ordered Sn0.5Si0.5O2 (Cmmm) by PBE0 → calculated smallest direct gap 4.726 eV
In2AlSb2As (Imm2) by hybrid DFT (HSE06) → calculated smallest direct gap 0.728 eV
Pb2ZrTiO6 (P4mm), -1% biaxial strain in the (001) plane by hybrid DFT (HSE06) → calculated smallest direct gap 3.598 eV
In3GaSe3S (P3m1), +3% biaxial strain in the (0001) plane by HSEsol (remark: doubtful: the step to a band edge, which was taken from another method's bands, may not hold here) → calculated smallest direct gap 0.309 eV
Ga6P5As (Pmm2) by HSE06@PBE → calculated smallest direct gap 2.085 eV
InAlO3 (I4/mcm), on the lattice of LaAlO3 by HSE06@PBE → calculated smallest direct gap 1.430 eV
Pb2TiSnO6 (Pmm2) by GW (G₀W₀@PBE) → calculated smallest direct gap 3.349 eV
PbTi2SnO6 (P4mm) by DFT (r2SCAN) → calculated smallest direct gap 2.372 eV
Ba2HfO4 (I4/mmm) by GW (G₀W₀@PBE) → calculated smallest direct gap 4.885 eV
RbLiMgF4 (P4/mmm), at 2 GPa by GW (G₀W₀@PBE) → calculated smallest direct gap 9.604 eV
H2CdO2 (P-3m1) by GW (G₀W₀@PBE) → calculated smallest direct gap 3.990 eV
In2O3 (C2/m) by HSE06@PBE → calculated smallest direct gap 2.224 eV [measured: In2O3 (Ia-3): band gap 2.7 eV]
SnO2 (P42/nmc) by DFT (r2SCAN) → calculated smallest direct gap 1.793 eV [measured: SnO2 (P42/mnm): band gap 3.6 eV (300 K, optical)]
BiGe2SbS5, 2D sheet, +2.25% biaxial strain in its plane by GLLB-SC → calculated smallest direct gap 1.250 eV
Pb2ZrGeN4 (Cm), at 15 GPa by DFT (PBEsol) → calculated smallest direct gap 1.941 eV
InGa3Se2S2 (P3m1) by LDA (VWN) → calculated smallest direct gap 0.699 eV